Calculations on Mg2LaPtGa in I4mm with PET-MAD-S 1.6 (machine-learned potential) yield a cell volume per atom of 22.1 Å^3/atom.

Calculations on Mo6PtAl in Pm-3, cubic with DFT (LDA) yield a cell volume per atom of 14.8 Å^3/atom.

Calculations on FeIr2Rh2 in Cm, monoclinic with HISS (remark: not the ground state) yield a cell volume per atom of 13.6 Å^3/atom.

With rSCAN, we obtain for Li7O2Cl3 in I4/mmm, tetragonal (P = 6 GPa) a cell volume per atom of 11.2 Å^3/atom.

Calculations on HgZn4SSe4 in R3m, rhombohedral with Stillinger-Weber (force field) yield a cell volume per atom of 23.2 Å^3/atom.

Calculations on Cu2ZnGeTe2Se2 in P1, triclinic with DFT-r2SCAN yield a cell volume per atom of 24.4 Å^3/atom.

Calculations on CuSn in P21/m, monoclinic with DFT-r2SCAN yield a cell volume per atom of 18.2 Å^3/atom. In experiments on CuSn (P63/mmc), the volume is 19.33 Å³/atom (diffraction).

Calculations on Cd2Zn2STe3 in Amm2, orthorhombic with DFT-HSE06 yield a cell volume per atom of 29.5 Å^3/atom.

With DFT-PBEsol, we obtain for TiGaSi in Cmcm, orthorhombic (-0.8% uniaxial strain parallel to [010]) a cell volume per atom of 14.6 Å^3/atom.

Calculations on Al4PAs2Sb in R3m, rhombohedral with DFT-r2SCAN yield a cell volume per atom of 23.8 Å^3/atom.

Calculations on TiSn2 in I4/mmm, tetragonal with DFT-PBEsol yield a cell volume per atom of 20.5 Å^3/atom.

Calculations on Sr2Au in Pnnm, orthorhombic (under biaxial strain of +2.4% in the (010) plane) with DFT-PBEsol yield a cell volume per atom of 40.6 Å^3/atom.

With PET-OMAD-S (machine-learned potential), we obtain for Cu3AuN in Pm-3m, cubic a cell volume per atom of 11.7 Å^3/atom.

Calculations on ZrMo2Se8 in C2/m, monoclinic with r²SCAN+D3(BJ) yield a cell volume per atom of 25.4 Å^3/atom.

Calculations on AgAlSnS4 in I-4 (+1.6% biaxial strain in the (001) plane) with DFT (LDA) yield a cell volume per atom of 22.5 Å^3/atom.

With TM, we obtain for costibite CoSbS in Pmn21, orthorhombic a cell volume per atom of 16.6 Å^3/atom. Experimentally, it has a volume of 17.15 Å³/atom (diffraction).